DFT results

DFT-LDA predicts that a sheet of GeIn2Te4 has a DOS within ~0.4 eV of E$_{F}$ of 0.308 states/eV per atom.

GGA-PBE gives Co9S8 [I4/mmm] a DOS within ~0.4 eV of E$_{F}$ of 0.449 states/eV per atom.

GGA-PBE gives a neutral Si self-interstitial in α-ZrSi (supercell size: 32 atoms) a DOS within ~0.4 eV of E$_{F}$ of 0.364 states/eV per atom.

GFN1-xTB (tight binding) gives a substitutional Sb impurity at the Se site (site 1 of 3) in TiMoSSe$_{3}$ [P3m1] (1 out of 12) (remark: doubtful: it relaxed to a cell whose proportions differ from the given one's by over 8%) a DOS within ~0.4 eV of E$_{F}$ of 0.554 states/eV per atom.

GFN1-xTB (tight binding) gives Si$_{7}$C$_{2}$Ge$_{5}$ [R3m] a DOS within ~0.4 eV of E$_{F}$ of 0.076 states/eV per atom.

r²SCAN+rVV10 predicts that Ge$_{4}$O$_{2}$SeTe [Pm] has a DOS within ~0.4 eV of E$_{F}$ of 0.042 states/eV per atom.

revPBE gives TaWO$_{4}$ [Cmmm] (remark: doubtful: the cell's symmetry or starting geometry may have kept it from a lower structure) a DOS within ~0.4 eV of E$_{F}$ of 0.434 states/eV per atom.

GGA-PBEsol predicts that In$_{4}$Sn$_{3}$Pb [I$\bar{4}$2m] has a DOS within ~0.4 eV of E$_{F}$ of 0.548 states/eV per atom.

PBE+D3(BJ) gives Hf$_{4}$S$_{2}$Se$_{3}$Te$_{3}$ [P3m1] a DOS within ~0.4 eV of E$_{F}$ of 0.215 states/eV per atom.

GGA-PBE gives Bi substituting for Sn (site 2 of 2) in GeSi2C2Sn [P3m1] (25% Bi) (remark: doubtful) a DOS within ~0.4 eV of E$_{F}$ of 0.172 states/eV per atom.

r²SCAN predicts that a substitutional Ag impurity at the Ni site (next to 4 Fe, 4 Mn and 4 Ni) in Mn$_{2}$Fe$_{3}$Ni$_{7}$ [Fmmm] (with 7.14% silver) has a DOS within ~0.4 eV of E$_{F}$ of 0.629 states/eV per atom, a spin polarization near E$_{F}$ of -55.12 %, a total spin moment per cell of 43.06 Bohr magnetons and a highest spin magnetic moment among all atomic sites of 3.613 Bohr magnetons.

GGA-PBEsol predicts that As substituting for C (site 3 of 5) in TaSi4C5 [R3m] (1 in 20) (remark: doubtful: the average over energy may be far from the value at the Fermi level itself, and can even change the other way) has a DOS within ~0.4 eV of E$_{F}$ of 0.212 states/eV per atom.

vdW-DF gives TaNbC$_{2}$ [P4/mmm] a DOS within ~0.4 eV of E$_{F}$ of 0.341 states/eV per atom.

GGA-PBEsol predicts that Ti2NbCo8Al [Pmm2] has a DOS within ~0.4 eV of E$_{F}$ of 1.370 states/eV per atom, a spin polarization near E$_{F}$ of -7.21 % and a highest spin magnetic moment among all atomic sites of 0.201 Bohr magnetons.

GGA-PBEsol gives a substitutional O impurity at the N site in NbN [P$\bar{3}$m1] (1 out of 18) a DOS within ~0.4 eV of E$_{F}$ of 0.320 states/eV per atom.

r²SCAN+SOC predicts that neutral Ta on the Nb site (site 1 of 4) in HfTaNb$_{4}$N$_{6}$ [Pm] (supercell size: 24 atoms) has a DOS within ~0.4 eV of E$_{F}$ of 0.269 states/eV per atom.

r²SCAN predicts that a substitutional Cl impurity at the N site (site 5 of 5) in TaNb$_{4}$N$_{5}$ [Amm2] (with 10% chlorine) has a DOS within ~0.4 eV of E$_{F}$ of 0.226 states/eV per atom.

r²SCAN predicts that La$_{4}$MgZn$_{3}$ [Im$\bar{3}$m] has a DOS within ~0.4 eV of E$_{F}$ of 0.939 states/eV per atom, a VRH shear modulus G of 24.79 GPa, a VRH-averaged elastic modulus E of 62.64 GPa, a Γ-point frequency of the computational cell's topmost phonon branch of 226.2 1/cm, a LaZn–LaMg mixing energy (Pm$\bar{3}$m endmembers as reference) of 25.26 meV/atom and a Poisson's ratio (Hill) of 0.263.

DFT-LDA predicts that I substituting for S in Pd2Se3S [P21] (1 in 4) has a DOS within ~0.4 eV of E$_{F}$ of 0.370 states/eV per atom.

r²SCAN+rVV10 predicts that Ag$_{5}$Pb$_{2}$O$_{6}$ [P$\bar{3}$1m] has a DOS within ~0.4 eV of E$_{F}$ of 0.095 states/eV per atom.

DFT-LDA predicts that TaMo2SnSe8 [P-6m2] has a DOS within ~0.4 eV of E$_{F}$ of 0.363 states/eV per atom.

GGA-PBEsol predicts that a substitutional Cu impurity at the Ni site in Co$_{3}$NiSi$_{4}$ [R3] (1 out of 4) has a DOS within ~0.4 eV of E$_{F}$ of 0.359 states/eV per atom.

GGA-PBE predicts that a neutral missing O atom (site 2 of 2) in hollandite-type KIr$_{4}$O$_{8}$ [I4/m] (supercell size: 26 atoms) has a DOS within ~0.4 eV of E$_{F}$ of 0.528 states/eV per atom.

GGA-PBEsol predicts that Fe$_{2}$CoNi [P4/mmm] has a DOS within ~0.4 eV of E$_{F}$ of 1.097 states/eV per atom, a spin polarization near E$_{F}$ of -69.37 % and a highest spin magnetic moment among all atomic sites of 2.672 Bohr magnetons.

AM05 gives WN [P6$_{3}$mc] a DOS within ~0.4 eV of E$_{F}$ of 0.674 states/eV per atom.

Experiment gives W (Im-3m) a plasma energy of 6.41 eV (Drude fit by eye to infrared optical constants). Experiment gives W (Im-3m) a product of resistivity and mean free path of 10.1 10⁻¹⁶ Ω m² (film, by Fuchs' model, Fuchs-Sondheimer fit of resistivity against thickness). GGA-PBEsol gives W a DOS within ~0.4 eV of E$_{F}$ of 0.483 states/eV per atom, an isotropically averaged Drude plasma energy of 7.763 eV and an orientation-averaged ρλ product of 7.923 10⁻¹⁶ Ω m².

GFN1-xTB (tight binding) gives a substitutional Nb impurity at the Ti site in a sheet of ZrTiSe$_{4}$ (with 16.7% niobium) (remark: doubtful: the average over energy may be far from the value at the Fermi level itself, and can even change the other way) a DOS within ~0.4 eV of E$_{F}$ of 0.914 states/eV per atom.

optB88-vdW gives a substitutional Al impurity at the Zn site (site 1 of 2) in Pt$_{3}$Zn$_{3}$Sn$_{2}$ [Pmm2] (with 16.7% aluminum) a DOS within ~0.4 eV of E$_{F}$ of 0.350 states/eV per atom.

GGA-PBE gives Hf$_{2}$CO [R$\bar{3}$m] a DOS within ~0.4 eV of E$_{F}$ of 0.267 states/eV per atom.

r²SCAN gives a substitutional Ca impurity at the Sr site in SrAg$_{2}$Ga [R$\bar{3}$m] (with 25% calcium) a DOS within ~0.4 eV of E$_{F}$ of 0.445 states/eV per atom.

GGA-PBEsol gives a substitutional Nb impurity at the Ta site in Mg$_{2}$ScTa [Pmm2] (with 25% niobium) a DOS within ~0.4 eV of E$_{F}$ of 0.939 states/eV per atom.

GGA-PBEsol gives a neutral missing Sr atom in Sr$_{4}$Bi$_{3}$ [I$\bar{4}$3d] (supercell size: 28 atoms) (remark: doubtful) a DOS within ~0.4 eV of E$_{F}$ of 0.662 states/eV per atom.